{"formula": "Si5Ge3Sn2", "sg": "R3m", "case": "pressurized to 1 GPa", "xc": "r²SCAN", "cell volume per atom [Å³/atom]": 23}
{"formula": "quaternary Heusler MnCoNiSn", "case": "-1% equibiaxial strain in (001)", "xc": "HSE", "cell volume per atom [Å³/atom]": 14}
{"formula": "Ta2Ti2GeSi", "sg": "P4mm", "xc": "LAK", "cell volume per atom [Å³/atom]": 16}
{"formula": "silicon mononitride", "sg": "Pnnm", "xc": "PET-OMat-S (machine-learned potential)", "cell volume per atom [Å³/atom]": 13}
{"formula": "Nb2VAu9", "sg": "P-3m1", "xc": "r2SCAN+D3(BJ)-ATM", "cell volume per atom [Å³/atom]": 18}
{"formula": "In7SnPb", "sg": "P312", "xc": "HSE", "cell volume per atom [Å³/atom]": 27}
{"formula": "HfPtNiZn", "sg": "F-43m", "case": "+1% equibiaxial strain in (111)", "xc": "r²SCAN", "cell volume per atom [Å³/atom]": 15}
{"formula": "V2Al", "sg": "Cmcm", "xc": "GGA-PBEsol", "cell volume per atom [Å³/atom]": 14}
{"formula": "In5Ga3Sb8", "sg": "R3m", "xc": "HSE", "cell volume per atom [Å³/atom]": 33}
{"formula": "InAl2NP2", "sg": "I-4m2", "case": "uniaxial strain ε = -3% along [001]", "xc": "GGA-PBEsol", "cell volume per atom [Å³/atom]": 17}
{"formula": "AlGaS2", "sg": "Cm", "xc": "rVV10", "cell volume per atom [Å³/atom]": 22}
{"formula": "Sc2NiPd", "sg": "P4/mmm", "xc": "optB88-vdW", "cell volume per atom [Å³/atom]": 17}
{"formula": "Ti3Ru", "sg": "Immm", "xc": "HSE", "cell volume per atom [Å³/atom]": 16}
{"formula": "Sc4Cu3", "sg": "R-3m", "xc": "r²SCAN", "cell volume per atom [Å³/atom]": 19}
{"formula": "strontium zinc oxide", "sg": "R-3m", "case": "pressurized to 6 GPa", "xc": "r²SCAN", "cell volume per atom [Å³/atom]": 17, "observed": "SrZnO2 (Pnma) at ambient pressure: volume 13.90 Å³/atom (diffraction)"}
{"formula": "Hf3S3Se2Te", "sg": "P3m1", "case": "+0.75% equibiaxial strain in (0001)", "xc": "rVV10", "cell volume per atom [Å³/atom]": 25}
{"formula": "TiSiC2", "sg": "P-4m2", "case": "at 15 GPa", "xc": "r²SCAN", "cell volume per atom [Å³/atom]": 11}
{"formula": "Al3NP2", "sg": "P3m1", "xc": "SCAN+rVV10", "cell volume per atom [Å³/atom]": 17}
{"formula": "A-type lutetium oxide", "xc": "SevenNet-l3i5 (machine-learned potential)", "cell volume per atom [Å³/atom]": 13, "observed": "Lu2O3 (I213): volume 13.94 Å³/atom (diffraction)"}
{"formula": "SnSi4C", "sg": "Imm2", "case": "at 12 GPa", "xc": "LDA", "cell volume per atom [Å³/atom]": 16}
{"formula": "SrAgIn2Sn", "sg": "I4mm", "xc": "r²SCAN", "cell volume per atom [Å³/atom]": 27}
{"formula": "Ba2InAsO6", "sg": "Fm-3m", "xc": "OFR2", "cell volume per atom [Å³/atom]": 13}
{"formula": "LiSc2BiO6", "sg": "R3", "case": "pressurized to 8 GPa", "xc": "HSE", "cell volume per atom [Å³/atom]": 11}
{"formula": "ScCuIn", "sg": "F-43m", "xc": "r²SCAN", "cell volume per atom [Å³/atom]": 20}
{"formula": "lithium metagermanate", "sg": "Cmc21", "xc": "PET-MAD-S 1.6 (machine-learned potential)", "cell volume per atom [Å³/atom]": 11, "observed": "volume 10.66 Å³/atom (diffraction)"}
{"formula": "MgZrN2", "sg": "R-3m", "case": "-2% biaxial strain in the (0001) plane", "xc": "r2SCAN+rVV10", "cell volume per atom [Å³/atom]": 11}
{"formula": "CrCuTe4", "sg": "P2/m", "case": "+3% equibiaxial strain in (100)", "xc": "HSEsol", "cell volume per atom [Å³/atom]": 27}
{"formula": "Pt3Pd", "sg": "I4/mmm", "case": "+3% equibiaxial strain in (001)", "xc": "GGA-PBEsol", "cell volume per atom [Å³/atom]": 15}
{"formula": "ZrNb2Si6", "sg": "C222", "xc": "HSE", "cell volume per atom [Å³/atom]": 15}
{"formula": "thortveitite-type indium germanate", "case": "+1.5% equibiaxial strain in (001)", "xc": "GAM", "cell volume per atom [Å³/atom]": 14, "observed": "unstrained In2Ge2O7 (C2/m): volume 12.54 Å³/atom (diffraction)"}
{"formula": "Hf2SnS5Te", "sg": "P1", "xc": "r2SCAN+D3(BJ)", "cell volume per atom [Å³/atom]": 25}
{"formula": "Au4AgSn3", "sg": "Pmm2", "case": "uniaxial strain ε = -2% along [001]", "xc": "r²SCAN", "cell volume per atom [Å³/atom]": 22}